First-principles data

At the r2SCAN level, rhombohedral indium gallium aluminum nitride (InGa₃Al₂N₆) (R3) (-3% biaxial strain in the (11-20) plane) shows an εzz (z normal to the (11-20) plane) of 2.110 %.
At the SCAN level, trigonal Sn₃S₂Se₄ (P-3m1) (P-3m1 order with 17% unlike pairs) (remark: doubtful: it includes the strain energy of another functional's geometry) shows a formation energy of -0.38 eV per atom.
According to PBEsol+DMFT, rhombohedral zinc orthovanadate (R-3m) has a largest lasting magnetic moment of any d shell in the paramagnetic regime of 0.054 μB and a maximum short-time (τ = 0) d-shell moment of 1.480 μB.
According to SevenNet-0+D3(BJ) (machine-learned potential), Bi8Te3 (R-3m) has a formation energy of -0.11 eV per atom.
At the r²SCAN+D3(BJ)-ATM level, trigonal indium aluminum arsenide (InAlAs₂) (P3m1) shows a volume per atom of 25.3 Å^3/atom.
According to r²SCAN+D3(BJ), Mg2CuGaSe4 (I-4) has a volume per atom of 23.7 Å^3/atom.
At the r2SCAN level, orthorhombic SnZn₂K₂Rb₂Si (Amm2) shows a calculated bandgap of 0.63 eV.
According to HISS, Ti2Sn (P63/mmc) (+3% uniaxial strain along [11-20]) has a total energy per atom referenced to zero strain of 10.12 meV per atom and a longitudinal stress in uniaxial tension (+) or compression (−) of 5.978 GPa.
At the PBEsol level, MgZn3O4 (Pm) (-1.5% uniaxial strain along [001]) (remark: doubtful) shows a mean electronic dielectric constant ε∞ of 4.412 and an orientationally averaged refractive index in the long-wavelength limit of 2.100.
According to PET-OMat-S (machine-learned potential), Pb2ScTaO6 (Pmm2) (remark: without LO-TO splitting) has an ω_max(Γ) of 721 cm⁻¹. In experiments on Pb2ScTaO6 (Fm-3m), the highest zone-centre phonon is 823 cm⁻¹ (single crystal, Raman scattering).
At the r²SCAN+D3(BJ) level, HfS3 (Cmcm) shows a calculated bandgap of 1.24 eV. Experimentally, HfS3 (ZrSe3 type, P21/m) has an optical gap of 2.8 eV (optical absorption).
At the r2SCAN level, tetragonal Ti₄CoCu₈Al₃ intermetallic (P4/mmm) (-0.8% biaxial strain in the (001) plane) (remark: doubtful) shows a volume per atom of 13.3 Å^3/atom.
According to r²SCAN+rVV10, tetragonal TiFe₂In intermetallic (P4/mmm) (remark: doubtful) has a density of states within about 0.2 eV of the Fermi energy of 0.709 states/eV per atom, a mean Fermi speed of 2.766 10⁵ m/s, a degree of spin polarisation around EF of -28.86 % and a largest local spin magnetic moment μ_spin of 2.619 μB.
According to PBE0-1/3, rhombohedral La₂Te₂S (R-3m) (+3% biaxial strain in the (0001) plane, other dimensions held) has a calculated lowest direct bandgap of 3.248 eV.
At the PBEsol level, orthorhombic ZrTa₂Ti₃Sn₃ intermetallic (Amm2) shows a density of states within about 0.2 eV of the Fermi energy of 0.649 states/eV per atom, a Voigt–Reuss–Hill shear modulus of 43.10 GPa, an E_Hill of 117.4 GPa, a ν (Hill average) of 0.362, a longitudinal sound velocity vl (polycrystalline) of 4.644 km s⁻¹ and an isotropic aggregate VS of 2.161 km s⁻¹.
At the PET-OMat-S (machine-learned potential) level, tetragonal TiMo₂Al₂ intermetallic (P4/mbm) shows a volume per atom of 15.7 Å^3/atom.
At the PBE+U level, orthorhombic sodium manganese tin oxide (NaMnSnO₄) (Cmcm) shows a largest local spin magnetic moment μ_spin of 3.900 μB.
At the LDA level, C20H10Cl8O4 (P-1) shows a hole effective mass mh* harmonically averaged over directions of 2.020 m_0.
At the vdW-DF-C09 level, tetragonal aluminum gallium nitride (Al₄GaN₅) (I-4m2) (remark: doubtful) shows a hole effective mass mh* harmonically averaged over directions of 0.712 m_0.
According to PBEsol, rhombohedral Hf₂Mn₃Fe intermetallic (R-3m) has a mass per unit volume of 11.84 g cm⁻³, an average distance from each atom to its closest neighbor of 2.555 Å, a length of lattice vector a of 4.817 Å, a unit cell dimension c of 12.10 Å and an average distance from the Fe site to its 6 nearest neighbors of 2.449 Å.
At the MACE-MPA-0 (machine-learned potential) level, rhombohedral Nb₂V₃Mo₂ intermetallic (R-3m) shows a Voigt–Reuss–Hill shear modulus of 49.23 GPa, an E_Hill of 137.5 GPa, a second-order elastic constant C11 of 295.7 GPa, a second-order elastic constant C12 of 170.2 GPa, a second-order elastic constant C13 of 199.8 GPa and a second-order elastic constant C33 of 266.4 GPa.
At the rVV10 level, monoclinic C₅H₄F₂OS₂ (C2/c) (+1% biaxial strain in the (100) plane) shows a total energy per atom referenced to zero strain of 0.246 meV per atom and an average in-plane stress (tensile positive) of 0.300 GPa.
According to PBEsol+DMFT, tetragonal Ta₅W₄Ru intermetallic (P4/mmm) has a largest lasting magnetic moment of any d shell in the paramagnetic regime of 0.025 μB, a maximum short-time (τ = 0) d-shell moment of 1.496 μB and an effective mass enhancement of 1.013.
At the rev-vdW-DF2 level, monoclinic RhSeSO₈ (Cm) (at 8 GPa) shows a reflectance (589 nm) of 17.24 %, a RI at 589 nm of 2.389, an optical extinction coefficient at a wavelength of 589 nm of 0.248, a RI at 193 nm of 1.699 and an optical extinction coefficient at a wavelength of 193 nm of 0.984.